{"compound": "CoCr2", "space_group": "Fd-3m", "method": "r²SCAN+rVV10", "remark": "doubtful: the average over energy may be far from the value at the Fermi level itself, and can even change the other way", "density of states within about 0.2 eV of the Fermi level [states/eV per atom]": 0.923}
{"compound": "ordered In0.25Al0.75As0.25Sb0.75", "space_group": "P3m1", "system": "at the lattice parameters of InGa3AsSb3", "method": "PBEsol", "lowest optical phonon at the zone centre (negative if imaginary) [cm⁻¹]": 30.09}
{"compound": "Au", "space_group": "Fm-3m", "system": "+3% uniaxial strain along [001]", "method": "HISS", "density of states within about 0.2 eV of the Fermi level [states/eV per atom]": 0.222, "mean Fermi velocity [10⁵ m/s]": 17.30, "energy relative to the unstrained cell [meV/atom]": 2.248, "uniaxial stress, positive in tension [GPa]": 1.289}
{"compound": "PbCo2Fe", "space_group": "Fm-3m", "system": "at the lattice parameters of FeCo2Ge", "method": "PBEsol", "lowest optical phonon at the zone centre (negative if imaginary) [cm⁻¹]": 224.0}
{"compound": "TiCrIr6", "space_group": "P4/mmm", "method": "rMS-RPBEl", "volume [Å³/atom]": 13.8}
{"compound": "HfLu2O5", "space_group": "Cmcm", "method": "r²SCAN+rVV10", "remark": "doubtful: it includes the strain energy of another functional's geometry", "formation energy [eV/atom]": -3.87}
{"compound": "magnesium antimonate (MgSb2O6)", "space_group": "P-31m", "method": "r2SCAN", "lowest optical phonon at the zone centre (negative if imaginary) [cm⁻¹]": 122.7}
{"compound": "BeLi2Br4", "space_group": "I-42m", "method": "LDA", "mean electronic relative permittivity": 2.946, "long-wavelength refractive index (mean over directions)": 1.716, "birefringence (extraordinary less ordinary index)": 0.012}
{"compound": "CoV", "space_group": "Pm-3m", "method": "TM", "magnetic moment [μB/atom]": 0.96}
{"compound": "BAl3P3Sb", "space_group": "P3m1", "method": "HSE06", "remark": "without LO-TO splitting", "highest zone-center phonon [cm-1]": 689}
{"compound": "PbLaRbF6", "space_group": "P3", "method": "HSE06", "volume [Å³/atom]": 16.5}
{"compound": "Ti3BC3", "space_group": "P4/mmm", "method": "HISS", "density of states within about 0.2 eV of the Fermi level [states/eV per atom]": 0.168, "shear modulus (Hill average) [GPa]": 191.7, "Young's modulus (Hill average) [GPa]": 459.6, "elastic constant C11 [GPa]": 508.0, "elastic constant C12 [GPa]": 121.4, "elastic constant C13 [GPa]": 96.47}
{"compound": "wurtzite magnesium telluride", "system": "pressure: 2 GPa", "observed": "MgTe (P63mc) at ambient pressure: volume 32.42 Å³/atom (diffraction)", "method": "r2SCAN", "volume [Å³/atom]": 32.2}
{"compound": "CdBaOSe", "space_group": "P6_3mc", "system": "ε_biax = +1.5% in the (0001) plane, all other strains zero", "method": "LDA", "static dielectric constant": 12.1}
{"compound": "AgCuZnGeTe4", "space_group": "I-4", "method": "PBEsol", "density of states within about 0.2 eV of the Fermi level [states/eV per atom]": 0.122, "shear modulus (Hill average) [GPa]": 19.22, "Young's modulus (Hill average) [GPa]": 51.39, "elastic constant C11 [GPa]": 69.22, "elastic constant C12 [GPa]": 43.13, "elastic constant C13 [GPa]": 44.78}
{"compound": "Ga2S2Se", "space_group": "I41md", "method": "LDA", "formation energy [eV/atom]": -0.67}
{"compound": "Zn4SSe3", "space_group": "P3m1", "method": "r²SCAN+SOC", "volume [Å³/atom]": 21.9}
{"compound": "RuMgO4Cl", "space_group": "C2/m", "method": "r2SCAN", "density of states within about 0.4 eV of the Fermi level [states/eV per atom]": 0.376, "spin polarisation near the Fermi level [%]": 88.46, "highest zone-centre vibration of the computed cell [cm⁻¹]": 931.7, "largest spin moment on one atom [μB]": 0.449}
{"compound": "Mo3C2", "space_group": "R-3c", "method": "BLYP", "volume [Å³/atom]": 12.3}
{"compound": "Ag2HgSnS2TeSe", "space_group": "Cm", "method": "optB88-vdW", "volume [Å³/atom]": 28.8}
{"compound": "half-Heusler PdScSb", "method": "PBEsol+DMFT", "largest lasting moment of a d shell in the paramagnet [μB]": 0.015, "largest instantaneous moment of a d shell [μB]": 0.735}
{"compound": "cubic double perovskite strontium aluminum niobate", "method": "evGW@r²SCAN", "computed band gap [eV]": 5.51}
{"compound": "Rh3Ir", "space_group": "I4/mmm", "method": "r2SCAN", "computed band gap [eV]": 0.00}
{"compound": "ordered Mg0.5Zn0.5O", "space_group": "P-4m2", "system": "[001] axis strained uniaxially by +1%", "observed": "Mg0.5Zn0.5O (alloy, P63mc): band gap 4.5 eV (film)", "method": "PBEsol+D3(BJ)", "computed smallest direct gap [eV]": 1.883}
{"compound": "Al4AsSb3", "space_group": "P3m1", "method": "PBEsol", "elastic Debye temperature [K]": 293.4}
{"compound": "Na2Ca2SeTeF2", "space_group": "P4mm", "method": "SevenNet-0 (machine-learned potential)", "volume [Å³/atom]": 21.6}
{"compound": "ordered Sc0.5Al0.5N", "space_group": "R3m", "method": "LDA", "computed band gap [eV]": 2.95}
{"compound": "GaAlMg3O6", "space_group": "R3m", "method": "r2SCAN", "electron effective mass [m_e]": 0.37}
{"compound": "NbZrSi2O7", "space_group": "C2", "system": "at the lattice parameters of ZrVSi2O7", "method": "r2SCAN", "mean distance to the nearest neighbour [Å]": 1.689, "mean distance from the Nb site to its 6 nearest neighbours [Å]": 2.135}
{"compound": "NbTi2ZrGe2", "space_group": "P4mm", "method": "rSCAN", "remark": "doubtful: it includes the strain energy of another functional's geometry", "formation energy [eV/atom]": -0.69}
{"compound": "RbK3Na4S4", "space_group": "I4mm", "method": "r2SCAN", "electron effective mass [m_e]": 0.31}
{"compound": "Al5PBi2Sb2", "space_group": "R3m", "method": "PBEsol", "volume [Å³/atom]": 28.3}